First-principles data

Bi₃SbO₂S₄ (space group Cm), under 3 GPa | SevenNet-l3i5 (machine-learned potential) | volume per atom 21.2 Å³/atom
GdNi2Ge2 (space group I4/mmm) | PET-OMat-S (machine-learned potential) | volume per atom 16.5 Å³/atom
PtIrBa₂Se₆ (space group Fm3̄m) | DFT-PBEsol | volume per atom 24.9 Å³/atom
NiPtCo₂ (space group P4/mmm), under biaxial strain of -1.6% in the (001) plane | DFT-PBEsol | volume per atom 11.5 Å³/atom
PtV₂Zr₂Se₁₀ (space group P3m1) | r2SCAN+rVV10 | volume per atom 22.8 Å³/atom
silver cyanide (space group R3m), under biaxial strain of +1% in the (112̄0) plane | r2SCAN+D3(BJ) (remark: doubtful: it relaxed to a cell whose proportions differ from the given one's by over 8%) | volume per atom 17.0 Å³/atom
CaSrN₄ (space group C2) | PET-OMAD-S (machine-learned potential) | volume per atom 13.7 Å³/atom
Cu3BiO6 (space group Cmmm) | SevenNet-l3i5 (machine-learned potential) | volume per atom 11.5 Å³/atom
Ge4STe3 (space group R3m), -0.5% biaxial strain in the (0001) plane | DFT-HSE06 | volume per atom 26.3 Å³/atom
Sn₄GeSi₃ (space group Amm2) | DFT-r2SCAN | volume per atom 27.5 Å³/atom
GaZr₄B (space group P4/mcc), under 2.5 GPa | DFT-PBEsol | volume per atom 17.5 Å³/atom
NiCo₅MoTa (space group P4/mmm) | DFT-r2SCAN | volume per atom 11.6 Å³/atom
Al₃CuCo₂ (space group P4/mmm), under biaxial strain of -0.75% in the (100) plane | r2SCAN+rVV10 | volume per atom 11.6 Å³/atom
Ga5B3N7As (space group P3m1) | rVV10 | volume per atom 11.1 Å³/atom
InAgIrMg (space group P4₂/mmc) | DFT-r2SCAN | volume per atom 17.0 Å³/atom
Rh₄ZrY₃ (space group P4/mmm), under biaxial strain of -2% in the (001) plane | PET-OMAD-S (machine-learned potential) | volume per atom 18.5 Å³/atom
wurtz-kesterite FeAg₂SiS₄, ↑↑ spin arrangement | DFT-PBEsol | volume per atom 19.9 Å³/atom
In₃Cu₂Ni (space group P3m1) | DFT-r2SCAN | volume per atom 18.6 Å³/atom
Zr2TiWSi4 (space group Pm) | MACE-MPA-0 (machine-learned potential) | volume per atom 16.0 Å³/atom
TiZrN₂ (space group P2/m) | DFT-PBEsol | volume per atom 10.7 Å³/atom
C₂H₆IN (space group Pbca) | PET-OMAD-S+D3(BJ) (machine-learned potential) (remark: doubtful: it relaxed to a cell whose proportions differ from the given one's by over 8%) | volume per atom 10.7 Å³/atom
RbCrS2 (space group C2/c) | DFT-HSE06 (remark: doubtful: it relaxed to a cell whose proportions differ from the given one's by over 8%) | volume per atom 29.8 Å³/atom
iron chromium sulfide (space group Fd3̄m), +0.5% uniaxial deformation along [001] | PET-OMat-S (machine-learned potential) | volume per atom 17.8 Å³/atom; vs experimental value: unstrained FeCr2S4 (Fd-3m): volume 17.85 Å³/atom (diffraction)
AuAg (space group I41/amd), started as I41/amd | HSE03 | volume per atom 17.7 Å³/atom
PdNi₄Co₃ (space group P2/m) | DFT-PBEsol | volume per atom 11.0 Å³/atom
H8TiAs2F6 (space group P-3m1) | r2SCAN+D3(BJ) | volume per atom 11.1 Å³/atom
In₇P₂As₄Sb (space group R3m) | GFN1-xTB (tight binding) | volume per atom 28.4 Å³/atom
C6H4ClNO (space group P21) | rVV10 | volume per atom 11.4 Å³/atom
ZrNiGe (space group Pnma), +3% uniaxial strain along [100] | PET-OMAD-S (machine-learned potential) | volume per atom 15.4 Å³/atom
In2Ga3P4Sb (space group R3m), -3% uniaxial strain along [11-20] | PET-MAD-S 1.6 (machine-learned potential) | volume per atom 23.7 Å³/atom
Ni₄TiHf₂Ge₄ (space group Immm), +1.6% uniaxial deformation along [010] | MACE-MPA-0 (machine-learned potential) | volume per atom 14.8 Å³/atom
Bi3InS6 (space group R-3m), R-3m order with 0% unlike pairs | rev-vdW-DF2 | volume per atom 25.1 Å³/atom